DFT results

Calculations on a freestanding sheet of SnSb2S2Te2 (biaxial strain ε∥ = +4%) with HSE06@PBE (remark: doubtful) yield an ionization potential of 5.48 eV.
With PBEsol+U, we obtain for LuVO3 (Pm-3m) (fixed PrVO3 cell) (remark: doubtful) a spin polarisation near the Fermi level of 26.44 % and a largest spin moment on one atom of 0.537 μB. Experiment gives unstrained LuVO3 (Pnma) an ordered moment of 1.2 μB (single crystal, for V, single-crystal neutron diffraction and spherical neutron polarimetry).
With PBEsol, we obtain for GaAlAsP (Pmm2) (at 3 gigapascals) a static dielectric constant of 12.1.
With LDA, we obtain for Sb2Te2S (R3m) a volume of 28.0 Å³ per atom.
Calculations on ZB InAs (uniaxial [001] strain of +1%) with HSE03 yield a theoretical smallest direct gap of 0.254 eV. Experiment gives unstrained InAs (sphalerite, F-43m) a band gap of 0.36 eV (at Γ).
Calculations on GaAlAsSb (P3m1) with PBE+D3 yield a volume of 26.6 Å³ per atom.
With rigid-ion Morse (force field), we obtain for TiZr2O6 (C222) a volume of 24.7 Å³ per atom.
Calculations on rhombohedral perovskite BiAlO3 with PBEsol yield a volume of 11.0 Å³ per atom.
With LDA, we obtain for Cu2O (Pn-3m) (remark: doubtful) a transverse speed of sound in a polycrystal of 0.839 km/s and an elastic Debye temperature of 124.2 K. In experiments on Cu2O (Pn-3m), the Debye temperature is 188 K.
With PBEsol, we obtain for W3Mn3B4 (Amm2) (+2% uniaxial strain along [001]) a volume of 10.1 Å³ per atom.
With PBE+D3(BJ), we obtain for Mo2Se3Te (P3m1) (-2% biaxial strain parallel to (0001)) a lattice constant a of 3.265 Å, a lattice constant c of 13.07 Å, a density of 7.656 g/cm³, a mean distance to the nearest neighbour of 2.550 Å, a shortest distance from Mo to its first shell of neighbours of 2.515 Å and a longest distance from Mo to its first shell of neighbours of 2.697 Å.
With MACE-MPA-0 (machine-learned potential), we obtain for InCo3BiS2 (R-3m) a formation energy of -0.26 eV per atom.
Calculations on HgPbSSe (R3m) with PET-MAD-S 1.6 (machine-learned potential) yield a volume of 25.2 Å³ per atom.
Calculations on Pb2ZnF6 (I4/mmm) (at 7.5 GPa) with HSE06@PBE yield a theoretical band gap of 6.18 eV.
With PBEsol, we obtain for HfZr2Ti3N6 (Cm) a density of states within about 0.4 eV of the Fermi level of 0.362 states/eV per atom.
Calculations on Pt3Zn7 (Im-3m) with PBEsol yield a formation energy of -0.22 eV per atom.
With LDA, we obtain for TaTi3Si4 (Pmmm) (uniaxial [100] strain of -0.8%) a density of states within about 0.2 eV of the Fermi level of 0.558 states/eV per atom, an energy relative to the unstrained cell of 0.391 meV/atom and a uniaxial stress, positive in tension of -1.304 GPa.
Calculations on hexagonal GaN with Stillinger-Weber (force field) yield a volume of 11.5 Å³ per atom. Experimentally, GaN (P63mc) has a volume of 11.52 Å³/atom (diffraction).
With LDA, we obtain for BAlAsSb (P3m1) a theoretical band gap of 0.00 eV.
Calculations on AlB3N2As2 (R3m) with revTPSS yield a theoretical band gap of 0.00 eV.
Calculations on In3P2As (P63mc) with GFN1-xTB (tight binding) yield a shear modulus (Hill average) of 21.38 GPa, a Young's modulus (Hill average) of 57.59 GPa, an energy relative to the P3m1 order with 33% unlike pairs of 0.710 meV/atom, a Poisson's ratio (Hill average) of 0.347, a Vickers hardness (empirical estimate) of 3.229 GPa and a longitudinal speed of sound in a polycrystal of 4.304 km/s.
Calculations on ZrFe6Ge6 (P6/mmm) (spins ferromagnetic) with PBEsol yield a theoretical band gap of 0.00 eV.
Calculations on SrFeSnBi (I4/mmm) with r²SCAN yield a theoretical band gap of 0.00 eV.
Calculations on a freestanding sheet of VS2 with PBEsol yield a work function of 5.99 eV.